According to GLLB-SC, the (100) surface of Zn5SeTe4 (Imm2) (8.5 Å film) has a calculated band gap of 3.10 eV.
At the SCAN level, Cl<sub>5</sub>CsSn<sub>2</sub> (I4/mcm) shows a calculated band gap of 3.29 eV.
According to HSE03, a (001)-oriented ordered Ge<sub>0.5</sub>Si<sub>0.5</sub>O<sub>2</sub> surface (P2/c) (d<sub>slab</sub> = 7.0 Å) has a calculated band gap of 4.26 eV.
According to HSE06@PBE, ordered In<sub>0.5</sub>Ga<sub>0.5</sub>Se (Cm) has a calculated band gap of 1.10 eV.
At the PBE level, Al<sub>5</sub>As<sub>4</sub>GaSb<sub>2</sub> (Pmm2) shows a calculated band gap of 1.00 eV.
At the HSE06@PBE level, ordered Bi<sub>2</sub>S<sub>0.5</sub>Se<sub>2.5</sub> (Pm) shows a calculated band gap of 0.68 eV.
At the r²SCAN+rVV10 level, a sheet of tantalum(IV) sulfide (R-3m) (4 layers thick) shows a calculated band gap of 0.00 eV.
According to HSE06, CdSc<sub>2</sub>Se<sub>4</sub> (P-42m) has a calculated band gap of 2.71 eV.
According to PBEsol+D3(BJ), a sheet of ClGaTe (Pnnm) (2 layers thick) has a calculated band gap of 2.26 eV.
At the PW91 level, a (111)-oriented vacancy-ordered double perovskite potassium bromoplatinate surface (Fm-3m) (d<sub>slab</sub> = 18.3 Å) shows a calculated band gap of 1.21 eV.
According to HSE06@PBE, a (11-20)-oriented As<sub>2</sub>Be<sub>2</sub>Mg surface (P-3m1) (d<sub>slab</sub> = 3.8 Å) has a calculated band gap of 2.47 eV.
At the PBEsol level, the (100) surface of MgSiO3 (C2/m) (15.5 Å film) shows a calculated band gap of 3.26 eV. Experiment gives bulk MgSiO3 (enstatite, Pbca) a band gap of 8.8 eV (300 K, normal-incidence specular reflectance).
According to PBE, a (0001)-oriented hexagonal germanium oxide surface (d<sub>slab</sub> = 7.7 Å) has a calculated band gap of 2.54 eV. In experiments on bulk GeO2 (hexagonal, quartz type, P3121), the band gap is 6.6 eV.
According to r²SCAN+rVV10, a (100)-oriented N<sub>2</sub>TiVW<sub>2</sub> surface (Imm2) (d<sub>slab</sub> = 8.4 Å) has a calculated band gap of 0.00 eV.
At the PBE+D3(BJ) level, a sheet of C<sub>2</sub>GeO<sub>4</sub>Si<sub>3</sub> (C2) (1-layer slab) shows a calculated band gap of 2.25 eV.
At the HSE06@PBE level, a (10-10)-oriented wurtzite cadmium telluride surface (P6<sub>3</sub>mc) (d<sub>slab</sub> = 4.0 Å) shows a calculated band gap of 2.48 eV. In experiments on CdTe (P63mc), the band gap is 1.47 eV (film, UV-Vis absorption).